Computed values

Task: estimate the PBEsol result for the (100) surface of WTaO₄ [Cmmm] (14.0 Å film).
Answer: calculated energy band gap 0.0 eV

Q: What does PET-MAD-S 1.6 (machine-learned potential) give for LiCd5Ag6Sn4 [Fmm2] (remark: doubtful: it relaxed to a cell whose proportions differ from the given one's by over 8%)?
A: The Voigt–Reuss–Hill shear modulus is 13.95 GPa, the Young's modulus (Voigt–Reuss–Hill average) is 38.86 GPa and the maximum zone-centre phonon frequency ω_max of the modelled cell is 271.9 cm-1.

Task: estimate the PBE result for ordered Hg₀.₅Zn₀.₅S [R3m].
Answer: a-axis length 4.027 Å and c-axis lattice parameter 40.05 Å

Task: estimate the PBE result for Zn substituting for Al in Ga2AlSb3 [P3m1] (1 in 4).
Answer: a-axis length 4.384 Å, c-axis lattice parameter 10.78 Å, average distance from the dopant site to its 4 nearest neighbors 2.651 Å and relative change in volume per atom -0.652 %

Q: What does PBE give for the (110) surface of zinc-blende CdTe (11.5 Å film)?
A: The E_vac − E_CBM is 3.8 eV.
Measurements on CdTe (cubic, F-43m) find an electron affinity of 4.28 eV.

Task: estimate the BLYP result for the (010) surface of Na2CdCl4 [Pbam] (11.8 Å film).
Answer: valence band maximum below the vacuum level 7.1 eV

Q: What does PBEsol+D3(BJ) give for the (11-20) surface of HgGeNAs [P3m1] (3.9 Å film)?
A: The calculated direct band gap is 1.788 eV.

Task: estimate the LDA result for Ni substituting for Ag in LiAgCl2 [I41/amd] (1 in 8).
Answer: ΔE_sub 1.1 eV

Task: estimate the PBEsol result for ZrHf₂CN₂ [Fmm2].
Answer: volume per atom 12 Å3/atom

Task: estimate the PBE result for ordered Mg₀.₅Zn₀.₅SiO₃ [R3].
Answer: C44 57.93 GPa, maximum zone-centre phonon frequency ω_max of the modelled cell 754.1 cm-1, ν_H 0.281, longitudinal sound speed in the polycrystalline material 8.424 km s⁻¹, transverse acoustic velocity v_T in polycrystalline form 4.652 km s⁻¹ and Debye temperature from elastic wave velocities 736.5 K

Q: What does vdW-DF give for the (100) surface of ordered SnS₀.₅Se₀.₅ [Pmn2₁] (4.1 Å film) (remark: doubtful: it includes the strain energy of another functional's geometry)?
A: The surface energy per unit area is 0.3 J/m^2.

Q: What does optB88-vdW give for rhombohedral LaAlO3 [R-3c]?
A: The m_h* (harmonic average over directions) is 1.642 m₀.

Task: estimate the PBE+D3(BJ) result for ordered BiSbS₁.₅TeSe₀.₅ [Cm].
Answer: a-axis length 14.81 Å, lattice parameter b 4.029 Å, c-axis lattice parameter 9.085 Å, density 6.711 g/cc, average nearest-neighbor distance ⟨d_NN⟩ 2.706 Å and conventional unit cell angle β 94.49 degrees

Task: estimate the PBEsol result for AlFe₂B₂ MAB phase.
Answer: a-axis length 2.895 Å, lattice parameter b 11.00 Å and c-axis lattice parameter 2.795 Å
Experiment gives AlFe2B2 (Cmmm) a = 2.926, b = 11.032, c = 2.868 Å (powder XRD, on the paper's own axes).

Q: What does PBEsol give for Cu₂LaSi₂ [I4/mmm]?
A: The electronic DOS in a window of about ±0.4 eV centered on the Fermi energy is 0.274 states/eV per atom.

Q: What does optB88-vdW give for zinc-blende SnC?
A: The maximum zone-centre phonon frequency ω_max of the modelled cell is 597.4 cm-1.

Q: What does PBE+D3(BJ) give for Bi₂ScSbTe₆ [Cm]?
A: The a-axis length is 7.393 Å, the lattice parameter b is 4.269 Å and the c-axis lattice parameter is 20.35 Å.

Q: What does PBE give for a neutral vacant barium site (VBa) in TaTiBa₂O₆ [P4/mmm] (30-atom cell)?
A: The electronic DOS in a window of about ±0.4 eV centered on the Fermi energy is 0.144 states/eV per atom.

Task: estimate the PET-OMat-S (machine-learned potential) result for a neutral vacant platinum site (VPt) (site 1 of 2) in Pt₄YLaSi₄ [Cmmm] (30-atom cell, from the pure elements).
Answer: ΔE_f 2.9 eV

Q: What does revPBE+D3(BJ) give for an aluminum substitutional on silicon (AlSi) (site 1 of 2) in 4H-SiC [P6₃mc] (1 in 16) (remark: doubtful: it includes the strain energy of another functional's geometry)?
A: The ΔE_sub is 1.9 eV.

Task: estimate the PBEsol result for the (100) surface of Al₄Ba [I4/mmm] (9.2 Å film).
Answer: workfunction 3.1 eV

Q: What does PBEsol give for a neutral vacant antimony site (VSb) (site 5 of 5) in AlSb [P1] (30-atom cell)?
A: The average nearest-neighbor outward relaxation at the defect site is 0.258 Å and the maximum atomic displacement in the host lattice is 0.309 Å.

Task: estimate the PBEsol result for the (010) surface of emplectite BiCuS₂ (3.9 Å film).
Answer: valence band maximum below the vacuum level 4.8 eV

Q: What does LDA give for the (112̄0) surface of Y₂MgC₂ [P6̄m2] (5.6 Å film) (remark: doubtful: it includes the strain energy of another functional's geometry)?
A: The surface energy per unit area is 1.4 J/m^2.